Computed values

Ra3Ge2Si2Se (Pnma) by DFT-HSE06 -> calculated least direct gap 1.86 eV, calculated band gap with spin-orbit coupling 1.83 eV
Bi$_3$In$_2$Ga$_3$O$_{12}$ (bismuth indium gallium oxide) (Ia$\bar{3}$d, #230) by DFT-HSE06 -> calculated least direct gap 4.53 eV
diamond-cubic Ge (Fd-3m) by DFT-HSE06 -> calculated least direct gap 0.77 eV, calculated band gap with spin-orbit coupling 0.66 eV
ZnSiP$_2$ (Pca2$_1$, #29) by DFT-HSE06 -> calculated least direct gap 2.18 eV, density 3.38 g/cm³, energy above competing phases -144 meV/atom [experiment: ZnSiP2 (I-42d): smallest direct gap 2.96 eV (300 K, electroreflectance); ZnSiP2 (chalcopyrite, I-42d): density 3.35 g/cm³ (pycnometric)]
Cu$_2$NiSn$_3$S$_8$ (copper nickel tin sulfide) (R$\bar{3}$m, #166) by DFT-HSE06 -> calculated least direct gap 1.42 eV, calculated band gap with spin-orbit coupling 1.34 eV
Ag2MoO4 (Pnma) by DFT-HSE06 -> calculated least direct gap 3.09 eV, calculated band gap with spin-orbit coupling 3.06 eV [experiment: Ag2MoO4 (Fd-3m): optical gap 3.38 eV (the highest of five samples, the lowest being 3.30 eV, at an unstated temperature, by diffuse reflectance, on a powder)]
CaAgN (calcium silver nitride) (I4/mmm, #139) by r²SCANh -> calculated least direct gap 1.70 eV, calculated band gap with spin-orbit coupling 0.65 eV, density 4.88 g/cm³, energy above competing phases 109 meV/atom
ScInI6 (Pnnm) by DFT-HSE06 -> calculated least direct gap 2.40 eV, calculated band gap with spin-orbit coupling 2.17 eV
GaAlS$_3$ (gallium aluminum sulfide) (P$\bar{3}$m1, #164) by r²SCAN+rVV10 -> calculated least direct gap 2.34 eV
CaO$_2$ (calcium oxide) (Pa$\bar{3}$, #205) by DFT-HSE06 -> calculated least direct gap 5.74 eV
BiGa$_2$S$_4$ (bismuth gallium sulfide) (P4/nnc, #126) by DFT-HSE06 -> calculated least direct gap 3.44 eV, calculated band gap with spin-orbit coupling 2.40 eV
cubic Rb$_2$Se by DFT-HSE06 -> calculated least direct gap 2.98 eV
AlPoI (Pmn2$_1$, #31) by DFT-HSE06 -> calculated least direct gap 2.76 eV
CaGaAl$_3$O$_7$ (calcium gallium aluminum oxide) (C2, #5) by DFT-HSE06 -> calculated least direct gap 5.42 eV, density 3.29 g/cm³, energy above competing phases 2 meV/atom
Sr2Bi2O2Se3 (C2/m) by DFT-HSE06 -> calculated least direct gap 1.75 eV, calculated band gap with spin-orbit coupling 1.22 eV
Cs$_2$PtTe$_2$S (P$\bar{1}$, #2) by DFT-r2SCAN -> calculated least direct gap 1.19 eV, calculated band gap with spin-orbit coupling 1.13 eV
Hf$_3$GeSe$_7$ (P$\bar{3}$, #147) by DFT-r2SCAN -> calculated least direct gap 1.23 eV
HfSiPO$_2$N$_3$ (P2$_1$/c, #14) by DFT-HSE06 -> calculated least direct gap 4.55 eV
Ca4Sc7HfZr4AsS23 (P1) by r²SCAN+rVV10 -> calculated least direct gap 1.31 eV
Mg$_2$SnSe$_4$ (magnesium tin selenide) (P2/m, #10) by DFT-HSE06 -> calculated least direct gap 1.08 eV
Bi$_3$Zn$_2$Ta$_3$O$_{14}$ (bismuth zinc tantalum oxide) (R$\bar{3}$m, #166) by DFT-HSE06 -> calculated least direct gap 3.63 eV, density 8.97 g/cm³, energy above competing phases 72 meV/atom
α-Mg$_2$GeO$_4$ by DFT-HSE06 -> calculated least direct gap 5.48 eV [experiment: Mg2GeO4 (spinel, Fd-3m): optical gap 5.1 eV (film, spectroscopic ellipsometry)]
SrHgO2 (R-3m) by DFT-HSE06 -> calculated least direct gap 4.26 eV, calculated band gap with spin-orbit coupling 3.98 eV, density 6.52 g/cm³, energy above competing phases -193 meV/atom
CsAc$_2$CuTeSe$_3$ (Cmcm, #63) by DFT-HSE06 -> calculated least direct gap 2.24 eV, calculated band gap with spin-orbit coupling 2.09 eV